Simulation summary

* Zr2TaVGe2 in Immm: DFT-r2SCAN length of lattice vector a 3.907 angstrom, unit-cell edge length b 3.679 angstrom, length of lattice vector c 14.77 angstrom, mass density 8.755 g cm⁻³, mean NN distance 2.702 angstrom, average distance between V and its 8 nearest neighbours 2.674 angstrom
* AuI (aurous iodide) in Cmcm, No. 63, S replacing I, on 1 of 16 sublattice sites: r2SCAN+D3(BJ) length of lattice vector a 6.777 angstrom, unit-cell edge length b 6.977 angstrom, length of lattice vector c 5.601 angstrom, average distance from the impurity site to the 2 nearest atoms 2.296 angstrom, change in average atomic volume -2.435 %
* HfTi3C2N2 in P4mm: DFT-r2SCAN length of lattice vector a 3.102 angstrom, length of lattice vector c 8.695 angstrom, mass density 7.423 g cm⁻³, mean NN distance 2.117 angstrom, smallest interatomic separation 2.054 angstrom
* Ta5S8, W substituting for Ta (site 1 of 3) in a sheet, 1 in 10: DFT-r2SCAN length of lattice vector a 3.261 angstrom, unit-cell edge length b 5.786 angstrom, vertical distance between the top and bottom atoms 9.478 angstrom, average distance from the impurity site to the 6 nearest atoms 2.457 angstrom, ΔA$_{atom}$/A$_{atom}$ -0.044 %
* InAu$_7$Ge$_2$ in I4/mmm, No. 139: DFT-PBEsol length of lattice vector a 4.337 angstrom, length of lattice vector c 19.72 angstrom, mass density 14.67 g cm⁻³, mean NN distance 2.691 angstrom, smallest interatomic separation 2.631 angstrom
* Fe2NiGa in P4/mmm: DFT-PBEsol length of lattice vector a 3.481 angstrom, length of lattice vector c 3.780 angstrom
* Co$_2$PdNi$_2$ in I4/mmm, No. 139: DFT-r2SCAN length of lattice vector a 2.544 angstrom, length of lattice vector c 17.94 angstrom, mass density 9.776 g cm⁻³, mean NN distance 2.478 angstrom, smallest interatomic separation 2.462 angstrom
* TiSn$_4$S$_5$Se$_5$, Bi replacing S (site 1 of 5) in a sheet, on 1 of 10 sublattice sites: DFT-r2SCAN length of lattice vector a 3.719 angstrom, unit-cell edge length b 16.56 angstrom, vertical distance between the top and bottom atoms 4.007 angstrom, average distance from the impurity site to the 3 nearest atoms 2.723 angstrom, ΔA$_{atom}$/A$_{atom}$ 2.175 %
* CuBC$_4$N$_4$ (copper(I) tetracyanoborate) in P$\bar{4}$3m, No. 215, Cr replacing Cu, on 1 of 4 sublattice sites: DFT-r2SCAN length of lattice vector a 5.416 angstrom, average distance from the impurity site to the 4 nearest atoms 2.026 angstrom, change in average atomic volume 1.704 %
* LaRhPF in P4/nmm, No. 129: DFT-r2SCAN length of lattice vector a 3.924 angstrom, length of lattice vector c 8.769 angstrom
* BaAu$_2$P$_4$ in Fddd, No. 70: DFT-r2SCAN length of lattice vector a 6.458 angstrom, unit-cell edge length b 9.066 angstrom, length of lattice vector c 22.29 angstrom [experiment: a = 6.517, b = 8.867, c = 21.844 Å (293 K, diffraction, on the paper's own axes)]
* LuAlO3 in Pm-3m: DFT-HSE06 length of lattice vector a 3.655 angstrom, mass density 8.500 g cm⁻³, mean NN distance 1.979 angstrom, average distance between Lu and its 12 nearest neighbours 2.584 angstrom [experiment: LuAlO3 (perovskite, Pnma): density 8.34 g/cm³ (single crystal)]
* Hf$_2$TaSSe$_5$, Bi replacing Ta in a sheet, on 1 of 5 sublattice sites: DFT-r2SCAN length of lattice vector a 3.709 angstrom, unit-cell edge length b 19.36 angstrom, vertical distance between the top and bottom atoms 3.304 angstrom, average distance from the impurity site to the 6 nearest atoms 2.862 angstrom, ΔA$_{atom}$/A$_{atom}$ 3.277 %
* Ta2RuSi2 in C2/m, Ge substituting for Si, 1 in 12: DFT-r2SCAN length of lattice vector a 8.581 angstrom, unit-cell edge length b 8.598 angstrom, length of lattice vector c 4.071 angstrom, average distance from the impurity site to the 9 nearest atoms 2.619 angstrom, change in average atomic volume 0.524 %
* Ba2H3I in P-3m1: DFT-r2SCAN length of lattice vector a 4.507 angstrom, length of lattice vector c 8.087 angstrom [experiment: a = 4.519 Å (single crystal, single-crystal X-ray diffraction)]
* Hf3NbCN2 in Imm2: DFT-r2SCAN length of lattice vector a 4.445 angstrom, unit-cell edge length b 4.559 angstrom, length of lattice vector c 9.121 angstrom